First-principles data

* ZrPd$_{2}$Au in I4/mmm, #139: DFT-HSE06 atomic volume 16.6 Å³/atom
* W$_{3}$Mo in Pmm2, #25: GAM atomic volume 16.1 Å³/atom
* Rb$_{2}$SeBr$_{4}$ in I4/mmm, #139: DFT (LDA) atomic volume 34.5 Å³/atom
* Cu$_{4}$S$_{3}$O in I$\bar{4}$2m, #121, at 5 GPa: DFT-r2SCAN atomic volume 14.9 Å³/atom
* MoW$_{5}$ in C2/m, #12: DFT-r2SCAN atomic volume 15.9 Å³/atom
* Zr$_{2}$VC in P$\bar{6}$m2, #187: DFT-r2SCAN atomic volume 16.2 Å³/atom
* VRh in Pm$\bar{3}$m, #221: DFT (LDA) atomic volume 13.3 Å³/atom [experiment: VRh (P4/mmm): volume 13.58 Å³/atom (diffraction)]
* RuCu$_{2}$Al$_{2}$ in P3m1, #156: PET-MAD-S 1.6 (machine-learned potential) atomic volume 14.4 Å³/atom
* CaIn2SnO6 in R3, at 12 GPa: HISS atomic volume 12.0 Å³/atom
* MoNiAl in P$\bar{6}$m2, #187: DFT (LDA) atomic volume 13.0 Å³/atom
* Na$_{2}$CdSnSe$_{3}$S in P1, #1: DFT-PBEsol atomic volume 29.0 Å³/atom
* NaBe$_{4}$As$_{3}$ in R$\bar{3}$m, #166: DFT-r2SCAN atomic volume 16.0 Å³/atom